Simulation summary

* CaCo2MnO6 (space group Cm): HSE06 calculated direct gap Eg^dir 3.92 eV
* rhombohedral B6Ba2MgO12 (space group R-3, #148): HSE06 calculated direct gap Eg^dir 7.41 eV, bandgap calculated with spin–orbit coupling (SOC) 7.08 eV, density 3.78 g/cm^3, E_compound − E_competing phases 9 meV atom⁻¹; vs measured: optical gap 6.97 eV (single crystal, UV transmission cut-off)